First-principles data

NbHf2FeO8 (Cmm2, orthorhombic)
functional: PET-OMat-S (machine-learned potential)
VRH shear modulus G: 90.63 GPa
E_Hill: 235.5 GPa
Hill-averaged Poisson ratio: 0.299
longitudinal wave velocity of the polycrystalline aggregate: 6.625 km s⁻¹
S-wave velocity of the polycrystalline material: 3.547 km s⁻¹
θD from elastic constants: 512.7 K

Nb2SnHfBa4O12 (P4/mmm, tetragonal)
functional: MACE-MPA-0 (machine-learned potential)
lowest q = 0 optical phonon frequency ν_opt (minus sign if imaginary): 72.23 1/cm

cubic aluminum nitride (F-43m, cubic), +0.8% biaxial strain in the (110) plane
functional: HSE06@PBE
calculated min. direct gap: 5.168 eV
measured: AlN (F-43m): smallest direct gap 5.93 eV (film, spectroscopic ellipsometry)

SnGe2Si3N8 (Pm, monoclinic), +2.4% biaxial strain in the (010) plane, other dimensions held
functional: r2SCAN
strain energy per atom: 18.59 meV/atom
mean biaxial stress (tension positive): 10.15 GPa

MnNi (R-3m, rhombohedral), -1.5% biaxial strain in the (0001) plane
functional: LDA
volume per atom: 9.8 Å3/atom
measured: unstrained MnNi (P4/mmm): volume 11.89 Å³/atom (diffraction)

zinc germanium nitride (P-6m2, hexagonal)
functional: LDA (VWN)
remark: doubtful
N(E) within ~0.2 eV of EF: 0.338 states/eV per atom

Zr2SrBaO6 (Amm2, orthorhombic), -2.4% uniaxial strain along [001]
functional: PBEsol
unit cell dimension a: 8.336 Å
length of lattice vector b: 5.927 Å
c-axis length: 5.753 Å
mass density: 5.882 g/cm³
⟨dNN⟩: 2.229 Å
d_min(Zr–first shell): 2.059 Å

GaAl2P2As (Cm, monoclinic)
functional: PBE
harmonic average of the effective mass of holes over crystal directions: 0.338 m_e

In2PSb (P-4m2, tetragonal)
functional: LDA
remark: without LO-TO splitting
maximum zone-center phonon frequency (no LO-TO splitting): 287 1/cm

nickel antimonide (Fm-3m, cubic)
functional: LDA
N(E) within ~0.2 eV of EF: 0.625 states/eV per atom
mean Fermi speed: 8.926 10⁵ m/s
energy relative to the P63/mmc phase: 315.7 meV/atom

Al8Cu2PtCo (C222, orthorhombic)
functional: MACE-MPA-0 (machine-learned potential)
volume per atom: 14.9 Å3/atom

face-centered cubic palladium
functional: MS2
volume per atom: 14.6 Å3/atom
measured: volume 14.75 Å³/atom (diffraction)

PbCaS2 (P4/mmm, tetragonal), on the lattice of CaPbSe2
functional: PW91
calculated E_gap: 1.08 eV

Cd3S2Se (P3m1, trigonal)
functional: LDA
calculated min. direct gap: 0.575 eV

B20 cobalt monosilicide, -1.5% biaxial strain in the (001) plane
functional: PET-MAD-S 1.6 (machine-learned potential)
strain energy per atom: 6.110 meV/atom
mean biaxial stress (tension positive): -6.424 GPa

Zn5S4Se (R3m, rhombohedral)
functional: PBE
volume per atom: 20.8 Å3/atom